Relaxed structures from a DFT study of Au on Ge's site in GeSi (F-43m); ordered model

They can include metastable forms, forms that only their symmetry keeps from distorting, and reference structures, such as a clean host or a free molecule. Many lattices were held, and may come from another functional.

A supercell with the defect (1 Au, 31 Ge and 32 Si atoms, charge +1), relaxed in r2SCAN:
64
Lattice="0 11.1066 0 -11.1066 0 0 0 0 11.1066" pbc="T T T"
Ge -5.553 -0.001 0
Au 0 0 0
Ge -2.775 2.775 0.005
Ge -5.553 5.553 0
Ge 0 5.553 0
Ge -8.331 8.33 0.005
Si -9.711 1.395 1.395
Si -4.165 1.385 1.385
Si -6.938 4.168 1.396
Si -1.385 4.165 1.385
Si -9.721 6.941 1.385
Si -4.168 6.938 1.396
Si -6.941 9.721 1.385
Si -1.395 9.711 1.395
Ge -2.775 0.005 2.775
Ge -5.552 2.775 2.775
Ge -0.006 2.775 2.775
Ge -8.331 5.553 2.775
Ge -2.776 5.552 2.775
Ge -11.101 8.33 2.775
Ge -5.554 8.33 2.775
Ge -8.331 11.1 2.775
Si -6.938 1.396 4.168
Si -1.385 1.385 4.165
Si -9.71 4.168 4.168
Si -4.165 4.164 4.164
Si -6.942 6.941 4.164
Si -1.396 6.938 4.168
Si -9.721 9.721 4.165
Si -4.168 9.709 4.168
Ge -5.553 -0.001 5.553
Ge 0 -0.001 5.553
Ge -8.331 2.775 5.554
Ge -2.776 2.775 5.552
Ge -5.553 5.553 5.553
Ge 0 5.553 5.553
Ge -8.331 8.33 5.552
Ge -2.776 8.33 5.554
Si -9.721 1.385 6.941
Si -4.168 1.396 6.938
Si -6.942 4.164 6.941
Si -1.396 4.168 6.938
Si -9.71 6.938 6.938
Si -4.165 6.941 6.941
Si -6.938 9.709 6.938
Si -1.385 9.721 6.941
Ge -8.331 0.005 8.33
Ge -11.1 2.775 8.331
Ge -5.554 2.775 8.33
Ge -8.331 5.552 8.33
Ge -2.776 5.553 8.33
Ge -5.552 8.33 8.33
Ge -0.005 8.33 8.33
Ge -2.775 11.1 8.331
Si -6.941 1.385 9.721
Si -1.395 1.395 9.711
Si -9.721 4.165 9.721
Si -4.168 4.168 9.71
Si -6.938 6.938 9.71
Si -1.385 6.941 9.721
Si -9.711 9.711 9.711
Si -4.165 9.721 9.721
Ge -8.331 2.775 11.1
Ge -2.775 8.33 11.101

A supercell with the defect (1 Au, 107 Ge and 108 Si atoms, charge +1), relaxed in r2SCAN:
216
Lattice="0 16.6599 0 -16.6599 0 0 0 0 16.6599" pbc="T T T"
Ge -2.739 2.739 0.011
Ge -5.54 5.542 0.006
Ge -8.333 8.327 0.004
Ge -2.775 8.331 0.001
Ge -11.117 11.12 0.006
Ge -5.573 11.087 0.006
Ge -0.004 11.107 0.004
Ge -2.816 13.844 0.043
Ge -13.92 13.921 0.011
Ge -8.329 13.885 0.001
Ge -5.552 16.656 0.004
Au -0.072 16.587 0.072
Si -15.252 1.408 1.287
Si -9.714 1.387 1.386
Si -4.151 1.364 1.395
Si -12.473 4.186 1.384
Si -6.937 4.158 1.388
Si -1.382 4.17 1.382
Si -15.272 6.946 1.386
Si -9.717 6.943 1.387
Si -4.163 6.942 1.388
Si -12.502 9.723 1.388
Si -6.954 9.706 1.392
Si -1.394 9.719 1.394
Si -15.295 12.509 1.395
Si -9.718 12.497 1.388
Si -4.2 12.46 1.405
Si -1.437 15.223 1.437
Si -12.49 15.278 1.382
Si -6.94 15.266 1.394
Ge -0.011 2.74 2.739
Ge -13.92 16.649 2.739
Ge -8.329 -0.001 2.775
Ge -11.109 2.775 2.767
Ge -5.546 2.769 2.773
Ge -13.884 5.551 2.767
Ge -8.33 5.55 2.774
Ge -2.777 5.553 2.777
Ge -11.109 8.33 2.774
Ge -5.558 8.324 2.779
Ge -0.001 8.331 2.775
Ge -13.891 11.114 2.773
Ge -8.336 11.101 2.779
Ge -2.788 11.094 2.788
Ge -0.043 13.844 2.816
Ge -11.107 13.883 2.777
Ge -5.566 13.872 2.788
Ge -2.816 16.617 2.816
Si -12.511 1.395 4.145
Si -15.265 4.149 4.145
Si -6.938 1.382 4.165
Si -1.395 1.364 4.151
Si -9.718 4.163 4.163
Si -4.161 4.159 4.161
Si -12.497 6.942 4.163
Si -6.944 6.936 4.165
Si -1.388 6.942 4.163
Si -15.278 9.722 4.165
Si -9.724 9.716 4.165
Si -4.172 9.706 4.172
Si -12.501 12.498 4.161
Si -6.953 12.488 4.172
Si -1.405 12.46 4.2
Si -15.295 15.265 4.151
Si -9.718 15.272 4.163
Si -4.2 15.255 4.2
Ge -13.889 2.771 5.548
Ge -8.328 2.774 5.548
Ge -2.773 2.769 5.546
Ge -0.006 5.542 5.54
Ge -11.107 5.552 5.548
Ge -13.886 8.332 5.548
Ge -13.891 13.886 5.546
Ge -11.117 16.654 5.54
Ge -5.553 5.548 5.553
Ge -8.331 8.328 5.553
Ge -2.779 8.324 5.558
Ge -11.111 11.107 5.553
Ge -5.557 11.103 5.557
Ge -0.006 11.087 5.573
Ge -8.336 13.881 5.558
Ge -2.788 13.872 5.566
Ge -5.573 16.654 5.573
Ge -0.004 16.656 5.552
Si -15.275 1.384 6.939
Si -9.721 1.392 6.934
Si -4.165 1.382 6.938
Si -12.493 4.166 6.935
Si -6.94 4.162 6.94
Si -1.388 4.158 6.937
Si -15.268 6.939 6.934
Si -9.718 6.941 6.94
Si -4.165 6.936 6.944
Si -12.497 9.719 6.94
Si -6.944 9.716 6.944
Si -15.278 12.495 6.938
Si -9.724 12.494 6.944
Si -12.502 15.272 6.937
Si -1.394 15.266 6.94
Si -1.392 9.706 6.954
Si -4.172 12.488 6.954
Si -6.954 15.268 6.954
Ge -13.882 0.002 8.327
Ge -2.775 -0.001 8.329
Ge -16.658 2.778 8.327
Ge -11.104 2.778 8.322
Ge -5.548 2.774 8.328
Ge -13.882 5.556 8.322
Ge -8.328 5.552 8.328
Ge -2.774 5.55 8.33
Ge -11.107 8.332 8.328
Ge -5.553 8.328 8.332
Ge -0.004 8.327 8.333
Ge -13.886 11.112 8.328
Ge -8.331 11.107 8.332
Ge -2.779 11.101 8.336
Ge -11.109 13.886 8.33
Ge -5.558 13.881 8.336
Ge -0.001 13.884 8.329
Ge -8.333 16.656 8.333
Si -12.49 1.391 9.709
Si -6.934 1.392 9.721
Si -1.386 1.387 9.714
Si -15.269 4.17 9.709
Si -9.715 4.167 9.715
Si -4.163 4.163 9.718
Si -12.493 6.945 9.715
Si -6.94 6.941 9.718
Si -1.387 6.943 9.717
Si -15.268 9.726 9.721
Si -9.718 9.72 9.718
Si -4.165 9.716 9.724
Si -12.497 12.497 9.718
Si -6.944 12.494 9.724
Si -1.388 12.497 9.718
Si -15.272 15.274 9.714
Si -9.717 15.273 9.717
Si -4.163 15.272 9.718
Ge -16.653 0.007 11.104
Ge -11.095 0.009 11.095
Ge -13.871 2.789 11.089
Ge -8.322 2.778 11.104
Ge -2.767 2.775 11.109
Ge -16.651 5.565 11.095
Ge -11.102 5.558 11.102
Ge -5.548 5.552 11.107
Ge -13.882 8.338 11.104
Ge -8.328 8.332 11.107
Ge -2.774 8.33 11.109
Ge -11.107 11.112 11.107
Ge -5.553 11.107 11.111
Ge -0.006 11.12 11.117
Ge -13.884 13.893 11.109
Ge -8.33 13.886 11.109
Ge -2.777 13.883 11.107
Ge -5.54 16.654 11.117
Si -15.256 1.404 12.473
Si -9.709 1.391 12.49
Si -4.145 1.395 12.511
Si -12.489 4.171 12.489
Si -6.935 4.166 12.493
Si -1.384 4.186 12.473
Si -9.715 6.945 12.493
Si -4.163 6.942 12.497
Si -15.269 6.95 12.49
Si -12.493 9.725 12.493
Si -6.94 9.719 12.497
Si -1.388 9.723 12.502
Si -15.265 12.515 12.511
Si -9.718 12.497 12.497
Si -4.161 12.498 12.501
Si -12.473 15.276 12.473
Si -6.937 15.272 12.502
Si -1.382 15.278 12.49
Ge -13.854 0.022 13.854
Ge -8.327 0.002 13.882
Ge -16.638 2.806 13.854
Ge -11.089 2.789 13.871
Ge -5.548 2.771 13.889
Ge -13.871 5.57 13.871
Ge -8.322 5.556 13.882
Ge -2.767 5.551 13.884
Ge -16.657 8.332 13.882
Ge -11.104 8.338 13.882
Ge -5.548 8.332 13.886
Ge -13.889 11.112 13.889
Ge -8.328 11.112 13.886
Ge -2.773 11.114 13.891
Ge -11.109 13.893 13.884
Ge -5.546 13.886 13.891
Ge -0.011 13.921 13.92
Ge -2.739 16.649 13.92
Si -12.473 1.404 15.256
Si -6.939 1.384 15.275
Si -1.287 1.408 15.252
Si -4.145 4.149 15.265
Si -15.256 4.187 15.256
Si -9.709 4.17 15.269
Si -6.934 6.939 15.268
Si -1.386 6.946 15.272
Si -12.49 6.95 15.269
Si -15.275 9.72 15.275
Si -9.721 9.726 15.268
Si -4.165 9.722 15.278
Si -12.511 12.515 15.265
Si -6.938 12.495 15.278
Si -1.395 12.509 15.295
Si -9.714 15.274 15.272
Si -4.151 15.265 15.295
Si -15.252 15.373 15.252
Ge -13.854 2.806 16.638
Ge -11.104 0.007 16.653
Ge -8.327 2.778 16.658
Ge -16.653 5.556 16.653
Ge -11.095 5.565 16.651
Ge -13.882 8.332 16.658

A supercell with the defect (1 Au, 31 Ge and 32 Si atoms, charge +1), relaxed in HSE06 with r2SCAN's correction to the forces for the k-mesh:
64
Lattice="0 11.0927 0 -11.0927 0 0 0 0 11.0927" pbc="T T T"
Ge -5.546 0.001 -0.001
Au 0.001 0.001 -0.001
Ge -2.773 2.775 0.01
Ge -5.546 5.547 -0.001
Ge 0.001 5.547 -0.001
Ge -8.318 8.32 0.01
Si -9.69 1.403 1.405
Si -4.164 1.383 1.385
Si -6.931 4.162 1.397
Si -1.385 4.162 1.385
Si -9.709 6.929 1.385
Si -4.164 6.929 1.397
Si -6.931 9.708 1.385
Si -1.405 9.688 1.405
Ge -2.773 0.012 2.773
Ge -5.545 2.774 2.772
Ge -0.01 2.775 2.773
Ge -8.319 5.548 2.772
Ge -2.772 5.546 2.772
Ge -11.081 8.32 2.773
Ge -5.546 8.321 2.772
Ge -8.318 11.083 2.773
Si -6.931 1.395 4.164
Si -1.385 1.383 4.164
Si -9.698 4.162 4.164
Si -4.161 4.159 4.161
Si -6.933 6.932 4.161
Si -1.397 6.929 4.164
Si -9.709 9.708 4.164
Si -4.164 9.696 4.164
Ge -5.546 0.001 5.546
Ge 0.001 0.001 5.546
Ge -8.319 2.774 5.546
Ge -2.772 2.774 5.545
Ge -5.546 5.547 5.546
Ge 0.001 5.547 5.546
Ge -8.319 8.321 5.545
Ge -2.772 8.321 5.546
Si -9.709 1.383 6.931
Si -4.164 1.395 6.931
Si -6.933 4.159 6.933
Si -1.397 4.162 6.931
Si -9.698 6.929 6.931
Si -4.161 6.932 6.933
Si -6.931 9.696 6.931
Si -1.385 9.708 6.931
Ge -8.318 0.012 8.318
Ge -11.081 2.775 8.318
Ge -5.546 2.774 8.319
Ge -8.319 5.546 8.319
Ge -2.772 5.548 8.319
Ge -5.545 8.321 8.319
Ge -0.01 8.32 8.318
Ge -2.773 11.083 8.318
Si -6.931 1.383 9.709
Si -1.405 1.403 9.69
Si -9.709 4.162 9.709
Si -4.164 4.162 9.698
Si -6.931 6.929 9.698
Si -1.385 6.929 9.709
Si -9.69 9.688 9.69
Si -4.164 9.708 9.709
Ge -8.318 2.775 11.081
Ge -2.773 8.32 11.081

A supercell with the defect (1 Au, 31 Ge and 32 Si atoms, charge +1), relaxed in PBEsol with r2SCAN's correction to the forces for the k-mesh:
64
Lattice="0 11.1205 0 -11.1205 0 0 0 0 11.1205" pbc="T T T"
Ge -5.56 0.001 -0.001
Au 0.001 0.001 -0.001
Ge -2.777 2.778 0.002
Ge -5.56 5.561 -0.001
Ge 0.001 5.561 -0.001
Ge -8.343 8.344 0.002
Si -9.735 1.386 1.387
Si -4.17 1.386 1.387
Si -6.948 4.172 1.398
Si -1.387 4.168 1.387
Si -4.174 6.947 1.398
Si -9.735 6.951 1.387
Si -6.952 9.733 1.387
Si -1.387 9.734 1.387
Ge -2.777 0.003 2.777
Ge -5.559 2.779 2.778
Ge -0.002 2.778 2.777
Ge -8.341 5.562 2.778
Ge -2.778 5.56 2.778
Ge -11.117 8.344 2.777
Ge -5.561 8.342 2.778
Ge -8.343 11.118 2.777
Si -6.948 1.397 4.174
Si -1.387 1.386 4.17
Si -9.723 4.172 4.174
Si -4.17 4.169 4.17
Si -1.398 6.947 4.174
Si -6.951 6.95 4.17
Si -9.735 9.733 4.17
Si -4.174 9.722 4.174
Ge -5.56 0.001 5.56
Ge 0.001 0.001 5.56
Ge -8.341 2.779 5.561
Ge -2.778 2.779 5.559
Ge -5.56 5.561 5.56
Ge 0.001 5.561 5.56
Ge -8.341 8.342 5.559
Ge -2.778 8.342 5.561
Si -4.174 1.397 6.948
Si -1.398 4.172 6.948
Si -9.723 6.947 6.948
Si -6.948 9.722 6.948
Si -9.735 1.386 6.952
Si -6.951 4.169 6.951
Si -4.17 6.95 6.951
Si -1.387 9.733 6.952
Ge -8.343 0.003 8.343
Ge -11.117 2.778 8.343
Ge -5.561 2.779 8.341
Ge -8.341 5.56 8.341
Ge -2.778 5.562 8.341
Ge -5.559 8.342 8.341
Ge -0.002 8.344 8.343
Ge -2.777 11.118 8.343
Si -6.952 1.386 9.735
Si -1.387 1.386 9.735
Si -9.735 4.168 9.735
Si -4.174 4.172 9.723
Si -6.948 6.947 9.723
Si -1.387 6.951 9.735
Si -9.735 9.734 9.735
Si -4.17 9.733 9.735
Ge -8.343 2.778 11.117
Ge -2.777 8.344 11.117
